Simulation summary

| formula | space group | case | method | remark | result | experiment |
|---|---|---|---|---|---|---|
| RhMo5Nb6 | Immm | (001) slab, 20.3 Å film | DFT-PBEsol | - | γ_surf 3.04 J m-2 | - |
| AlGaS3 | R32 | - | DFT-HSE06 | - | theoretical maximum gap around the Fermi energy 2.307 eV; theoretical energy separation between the highest filled and lowest empty states 2.307 eV | - |
| AuSb2S2 | P-1 | Ni_Au, 1 in 6 | rVV10 | - | a 3.928 angstrom; b lattice parameter 7.410 angstrom; cell parameter along the c axis 9.042 angstrom; ⟨dNN⟩ (dopant site, 6-fold coordination) 2.609 angstrom; change in average atomic volume -1.431 % | - |
| Y3MgN | R-3c | (10-10) slab, 3.9 Å film | DFT-PBEsol | - | D(E) averaged from about 0.2 eV below to about 0.2 eV above EF 1.224 states/eV per atom | - |
| ZrCl2Br2 | P2/c | - | PET-MAD-S 1.6+D3(BJ) (machine-learned potential) | - | B0 13 GPa | - |
| Zn6CdPbSe8 | P-42m | Va_Se^{×} (4-fold site), 32-atom cell, from the pure elements | BEEF-vdW | doubtful: it includes the strain energy of another functional's geometry | energy of formation 2.14 eV | - |
| AuNiMn4N2 | P-6m2 | (11-20) slab, 5.6 Å film | DFT-r2SCAN | doubtful | γ_surf 1.49 J m-2 | - |
| La3Te2S | P-3m1 | La_i^{×}, 24-atom cell, from the pure elements | N12 | doubtful: it includes the strain energy of another functional's geometry | energy of formation 3.16 eV | - |
| MgRh2 | Fd-3m | Pt substituting for Rh, 1 in 16 | WC | doubtful: it includes the strain energy of another functional's geometry | substitution energy -0.62 eV | - |
| WNiO4 | P2/c | - | DFT-HSE06 | not the ground state; doubtful: it includes the strain energy of another functional's geometry | ΔHf -1.96 eV per atom | formation enthalpy -1128 kJ/mol (298 K) |
| GaNb2C MAX phase | P63/mmc | Se_C, 1 in 8 | DFT-PBEsol | - | D(E) averaged from about 0.4 eV below to about 0.4 eV above EF 0.468 states/eV per atom | - |
| Ni3C | P6322 | (11-20) slab, 11.3 Å film | DFT-r2SCAN | - | average nearest-neighbor distance 1.846 angstrom; slab thickness d between the centres of the outermost atoms 10.33 angstrom; separation of the closest pair of atoms 1.781 angstrom | - |
| Al2Co5Ti3 | P4/mmm | - | DFT-r2SCAN | doubtful | B0 172 GPa | - |
| A15 IrNb3 | - | bismuth-for-iridium substitution, 1 in 8 | HSE12 | - | D(E) averaged from about 0.4 eV below to about 0.4 eV above EF 0.547 states/eV per atom | - |
| CaCu2O3 | Pmmn | Au substituting for Cu, 1 in 16 | HISS | doubtful: the cell isn't fully relaxed | D(E) averaged from about 0.4 eV below to about 0.4 eV above EF 0.099 states/eV per atom | - |
| Sb2O3 | Pccn | (001) surface, 5.4 Å film | DFT-r2SCAN | - | EA 5.26 eV | - |
| Ca2PtPd3Ga4 | C222 | Si substituting for Ga (site 2 of 3), 1 in 12 | DFT-HSE06 | - | D(E) averaged from about 0.4 eV below to about 0.4 eV above EF 0.372 states/eV per atom | - |
| Sn2GeSi | Ama2 | (010) surface, 12.1 Å film, hydrogen-capped | HISS | - | theoretical band gap 0.90 eV | - |
| Al2MgO4 | Cmcm | Sb_Mg, 1 in 10 | DFT (LDA) | doubtful: it includes the strain energy of another functional's geometry | substitution energy 8.94 eV | - |
| TaSr2O4 | I4/mmm | (100) slab, 10.0 Å film | DFT-PBEsol | - | γ_surf 1.03 J m-2 | - |
| ZrTiAg8 | C2/m | - | EAM (force field) | - | atomic volume 17.8 A^3/atom | - |
| α-GeSe | Pnma | Nb_Ge, 6.25% Nb | DFT-HSE06 | - | theoretical maximum gap around the Fermi energy 0.784 eV; theoretical energy separation between the highest filled and lowest empty states 0.784 eV; total magnetization of the cell 3 μ_B; largest local magnetic moment (spin contribution) 1.907 μ_B | undoped GeSe (Pnma): band gap 1.2 eV (optical) |
| ordered In0.8Ga0.2As0.4Sb0.6 | Imm2 | (100) slab, 8.9 Å film | DFT-HSE06 | - | theoretical band gap 1.20 eV | - |
| Nb2ScO6 | P21/c | (001) slab, 8.5 Å film | DFT-HSE06 | - | theoretical band gap 0.00 eV | - |